First-principles data

ZrNbRe2 (space group P4/mmm), +3.38% shear strain between [100] and [001] | LDA (remark: without LO-TO splitting) | top zone-centre optical mode: 289 1/cm
L10 NiFe (space group P4/mmm) | PBEsol | lowest ω_opt(Γ) (< 0 if imaginary): 214.4 1/cm
SrPtGa (space group P6₃/mmc) | PBEsol+SOC | N(E) within ~0.2 eV of EF: 0.586 states/eV per atom
LiLa2FeO6 (space group R-3) | HSE06 (remark: not the ground state) | maximum atom-resolved spin moment: 2.713 μ_B
CsLiZrBr₄Cl₂ (space group C2) | AM05 | E_form: -1.69 eV atom⁻¹
Cd₃Zn₃SeTe₅ (space group P3m1), pressurized to 2 GPa | r²SCAN | lowest ω_opt(Γ) (< 0 if imaginary): 17.80 1/cm
AuS2Br (space group C2221) | r2SCAN+D3(BJ) | lowest ω_opt(Γ) (< 0 if imaginary): 36.14 1/cm
In₂AlSbAs₂ (space group P3m1) | PBEsol (remark: doubtful: two programs disagree under PBEsol) | phonon thermal conductivity along the c-axis at room temperature: 6.456 W/m·K
La₅Al (space group Cmmm) | r²SCAN | E_form: -0.12 eV atom⁻¹
WRuIrCu (space group Pmmm) | HSE06 | isotropic aggregate VS: 2.685 km/s | Debye characteristic temperature from elastic data: 374.4 K
LaWF₆ (space group Fm3̄m) | r²SCAN | mass per unit volume: 4.327 g/cm^3 | ⟨dNN⟩: 2.069 Å | unit cell dimension a: 8.752 Å | mean distance between the lanthanum site and the 6 closest atoms: 2.347 Å
CsAuSe3 (space group C2/c), +1.2% shear strain between [001] and [010] | PBEsol (remark: doubtful) | relative permittivity εr (electronic contribution, averaged over directions): 8.639 | directionally averaged long-wavelength refractive index: 2.939
Ca5SSe4 (space group Immm) | PET-OMAD-S (machine-learned potential) | E_form: -2.08 eV atom⁻¹
wurtzite BP (space group P63mc), -1.6% uniaxial strain along [11-20] | r²SCAN | strain energy Es: 4.156 meV/atom | uniaxial tensile stress (negative in compression): -7.062 GPa
ordered Pb₂PI₀.₅Br₀.₅ (space group P2/m), lattice fixed to that of Ba₄P₂IBr | LAK | calculated minimum direct band gap: 0.387 eV
D03 Fe₃Ga (space group Fm3̄m), [001]–[110] shear strain: +2.25% | TM | N(E) within ~0.2 eV of EF: 1.053 states/eV per atom | average Fermi velocity: 2.520 10⁵ m/s | spin polarisation near the Fermi level: -54.23 % | maximum atom-resolved spin moment: 2.395 μ_B [measured: unstrained Fe3Ga (Fm-3m): ordered moment = 2.5 μB (for Fe)]
Ca₄PbTe₅ (space group I4/mmm) | r2SCAN+rVV10 | volume per atom: 32.5 Å³/atom
BaOsAsO6 (space group P312) | r²SCAN (remark: not the ground state; doubtful: two programs disagree under PBEsol) | mean distance between the osmium site and the 6 closest atoms: 1.964 Å
γ′-trinickel aluminide (space group Pm3̄m), (001)-plane biaxial strain: -0.8% | r²SCAN | volume per atom: 10.9 Å³/atom
Ba₂LaTaO₆ (space group R3̄) | B3LYP | calculated band-gap energy: 5.49 eV
TaSe2 (space group R-3m) | HSE06+D3(BJ) | N(E) within ~0.4 eV of EF: 0.382 states/eV per atom
Hf₃TaC₄ (space group Cmmm) | HSE06 | Debye characteristic temperature from elastic data: 588.7 K
half-Heusler HfRhAs (space group F4̄3m) | r²SCAN | volume per atom: 18.4 Å³/atom
LuCuSe₂ (space group Pnma) | PET-OMat-S (machine-learned potential) | volume per atom: 22.6 Å³/atom
AlB5P5As (space group Pm) | PET-OMat-S (machine-learned potential) | G_VRH: 96.48 GPa | polycrystalline Young's modulus (Hill): 230.2 GPa | Poisson's ratio from the Hill-averaged bulk and shear moduli: 0.193 | empirical-model Hv: 14.57 GPa | polycrystalline P-wave velocity: 8.905 km/s | isotropic aggregate VS: 5.491 km/s
L21 MnCo₂Sn | PBEsol+SOC | magnetization M: 1.26 μB per atom [measured: saturation moment per atom = 1.235 μB (powder, 5 K, SQUID)]
Cs2MgPbS4 (space group I-42m) | HSE06 | calculated band-gap energy: 2.58 eV
Ba2SH2 (space group P-3m1) | r²SCAN | static k value: 10.3
Zn3Se2Te (space group C222) | PET-OMAD-S+D3(BJ) (machine-learned potential) | volume per atom: 23.4 Å³/atom
MnGaGe (space group P4/nmm), -2.4% uniaxial strain along [100] | BEEF-vdW | magnetization M: 0.73 μB per atom [measured: unstrained MnGaGe (P4/nmm): net moment = 0.553 μB/atom (at 4.2 K, from the saturation magnetisation)]
MgSnO3 (space group R-3c) | PBEsol | E_form: -2.06 eV atom⁻¹
CuAu-ordered Ga₀.₅Al₀.₅N | PET-MAD-S 1.6 (machine-learned potential) | volume per atom: 10.9 Å³/atom